Y3ScCu4 (Im-3m, No. 229), (001) in-plane biaxial strain of -3% / PBE / mean atomic volume: 19.5 A^3/atom
MgSnO2 (P21/m, No. 11) / LAK / m_h* (harmonic average over directions): 1.500 m₀
Ni3Si (Pm-3m, No. 221), (111) in-plane biaxial strain of +1.2% / PBEsol / lowest zone-centre optic mode frequency (negative when imaginary): 197.8 cm^-1
Ti5Al2C3 MAX phase, (0001) in-plane biaxial strain of +2% / PBEsol / DOS within ~0.2 eV of E_F: 0.301 states/eV per atom
β-Si3N4, (0001) in-plane biaxial strain of -2% / GFN1-xTB (tight binding) / mean atomic volume: 11.0 A^3/atom [measured: unstrained Si3N4 (P63/m): volume 10.40 Å³/atom (295 K, diffraction)]
ZrPtGe (F-43m, No. 216) / LDA / mean atomic volume: 18.9 A^3/atom [measured: ZrPtGe (Pnma): volume 16.91 Å³/atom (295 K, diffraction)]
Zn2HfSnO6 (R3, No. 146), uniaxial strain ε = -1.5% along [0001] / SevenNet-l3i5 (machine-learned potential) / strain energy: 1.379 meV atom⁻¹ / uniaxial tensile stress (negative in compression): -2.468 GPa
Ga2AlP3 (P3m1), +2% biaxial strain in the (0001) plane / r2SCAN / mean atomic volume: 21.2 A^3/atom
Sr2HfMnO6 (P4/mmm, No. 123), uniaxial strain ε = -1% along [001] / PBE (remark: not the ground state) / lattice parameter a: 4.046 Å / cell length c: 7.812 Å / D_calc: 6.554 g/cm^3 / mean distance to the closest neighbouring atom: 2.108 Å / min. Hf–1NN distance: 2.023 Å / maximum first-shell bond length around hafnium: 2.065 Å
TaNb3W4Mo4 (Cm, No. 8), uniaxial strain ε = -1.5% along [100] / SevenNet-0 (machine-learned potential) / strain energy: 1.149 meV atom⁻¹ / uniaxial tensile stress (negative in compression): -1.474 GPa
CuPt-ordered Ga2PAs / PET-OMat-S (machine-learned potential) (remark: without LO-TO splitting) / highest-frequency Γ mode without LO–TO splitting: 337 cm^-1
Au / PBE / mean atomic volume: 17.9 A^3/atom [measured: volume 16.88 Å³/atom (293 K, diffraction)]